Calculations on CaF2-type PtAl2 with EAM (force field) yield a volume of 16.9 Å³ per atom. In experiments on PtAl2 (Fm-3m), the volume is 17.20 Å³/atom (diffraction).